[PET-OMAD-S (machine-learned potential)] tetragonal PdO (P42/mmc): bulk elastic modulus = 167 GPa
[DFT (LDA)] AlN (Fm-3m), -1.6% uniaxial strain along [111]: average volume per atom = 8.0 Å3/atom; vs measured: unstrained AlN (P63mc): volume 10.43 Å³/atom (diffraction)
[DFT-PBEsol] K4H4TeS3 (P1): enthalpy of formation = -0.60 eV per atom
[DFT (r2SCAN)] As1 In2 N1 (P-4m2), -2.4% (001) biaxial strain: average volume per atom = 20.9 Å3/atom
[DFT-PBEsol] As3 Ga5 In1 P3 (P3m1) (remark: without LO-TO splitting): highest phonon wavenumber at q = 0 (without LO–TO splitting) = 362 1/cm
[DFT (r2SCAN)] I4 Li1 Na2 Tl1 (Cmmm): maximum first-shell Tl–neighbour separation r_max = 3.457 Å
[DFT (r2SCAN)] B3 Ir2 (P63/mmc): enthalpy of formation = -0.15 eV per atom
[SevenNet-l3i5 (machine-learned potential)] Cr1 N3 Sc2 (I4/mmm) (remark: not the ground state): stiffness matrix element C44 = 97.64 GPa, Poisson's ratio (Voigt–Reuss–Hill average) = 0.224, aggregate compressional wave velocity VP = 7.849 km s⁻¹, vt (polycrystal) = 4.679 km s⁻¹, Debye temperature from elastic constants = 700.4 K